Formula & Space group & System & Theory & Result & experiment \\
\hline
CuAl2S3I & Cm & +3% uniaxial strain along [100] & PBEsol & theoretical lowest direct band-gap energy E$_{dir}$ 1.544 eV & - \\
monoclinic C$_{10}$H$_{10}$Cl$_4$N$_2$Pt & No. 12 & - & HISS & theoretical lowest direct band-gap energy E$_{dir}$ 2.538 eV & - \\
RbKNaAs & P63mc & - & HSEsol & theoretical lowest direct band-gap energy E$_{dir}$ 0.643 eV; 50th-percentile optical transition energy 3.218 eV & - \\
rhombohedral GeI$_3$ & No. 148 & at 2 GPa & r²SCAN & theoretical lowest direct band-gap energy E$_{dir}$ 2.149 eV & - \\
polar orthorhombic ZrO$_2$ & - & -1.5% biaxial strain in the (010) plane & PBEsol & theoretical lowest direct band-gap energy E$_{dir}$ 4.043 eV & unstrained ZrO2 (monoclinic, P21/c): smallest direct gap = 5.3 eV (electron energy loss spectroscopy) \\
monoclinic C$_6$HCl$_2$N$_3$O$_6$ & No. 5 & at 1.5 GPa & HSE06+D3 & theoretical lowest direct band-gap energy E$_{dir}$ 3.847 eV & - \\
monoclinic Cd$_6$S$_2$SeTe$_3$ & No. 8 & -2% biaxial strain in the (001) plane & GW (G0W0@r2SCAN) & theoretical lowest direct band-gap energy E$_{dir}$ 1.229 eV & - \\
1T-HfS$_2$ & No. 164 & - & CAM-B3LYP & theoretical lowest direct band-gap energy E$_{dir}$ 5.524 eV & - \\
trigonal W$_2$MoSe$_4$Te$_2$ & No. 156 & - & TASK & theoretical lowest direct band-gap energy E$_{dir}$ 0.999 eV & - \\
trigonal CsKSeF$_6$ & No. 149 & - & PBEsol & theoretical lowest direct band-gap energy E$_{dir}$ 4.568 eV & - \\
rhombohedral HgZn$_4$Te$_5$ & No. 160 & - & HSE06 & theoretical lowest direct band-gap energy E$_{dir}$ 1.286 eV & - \\
monoclinic C$_6$H$_2$F$_4$O$_2$ & No. 14 & at 1.5 GPa & LDA & theoretical lowest direct band-gap energy E$_{dir}$ 2.747 eV & - \\
rhombohedral La$_2$GeCl$_2$ & No. 166 & +2.4% biaxial strain in the (0001) plane & B3PW91 & theoretical lowest direct band-gap energy E$_{dir}$ 1.596 eV & - \\
monoclinic ZrPt$_2$Se$_6$ & No. 12 & - & HSE06+D3(BJ) & theoretical lowest direct band-gap energy E$_{dir}$ 1.394 eV & - \\
NaBaCoH6 & F-43m & - & r2SCAN-L & theoretical lowest direct band-gap energy E$_{dir}$ 2.195 eV & - \\
SbSBr & P3m1 & - & PBEsol+D3 & theoretical lowest direct band-gap energy E$_{dir}$ 1.498 eV & SbSBr (SbSI type, Pnma): band gap = 2.22 eV \\